We ran LDA on the tungsten tin tantalum sulfide WSn$_2$TaS$_8$ (space group P3m1) (remark: doubtful: it includes the strain energy of another functional's geometry) and found that its heat of formation is -0.6 eV/atom. We ran RPBE+D3 on ordered In$_{0.5}$Ga$_{0.5}$Sb$_{0.5}$As$_{0.5}$ (space group P3m1) and found that its calculated E$_{gap}$ is 0.0 eV. We ran PBE on ordered Sn$_{0.5}$Si$_{0.5}$O$_2$ (space group P2) and found that its average electron effective mass is 0.53 mₑ. When Bi$_4$N$_3$F$_3$ (space group C2/m) is calculated with PBEsol, the heat of formation is -0.6 eV/atom. We ran HSE06 on AlBN2 (space group P-6m2) and found that its calculated E$_{gap}$ is 3.6 eV. We ran PBE on the tin carbide SnC (space group R3m) and found that its atomic volume is 16 Å^3/atom. We ran PBEsol on A15 V3Ge (space group Pm-3n) and found that its atomic volume is 13 Å^3/atom. In experiments on it, the volume is 13.61 Å³/atom (diffraction). When YAlSi$_2$O$_7$ (space group C2) is calculated with PBE, the heat of formation is -3.0 eV/atom.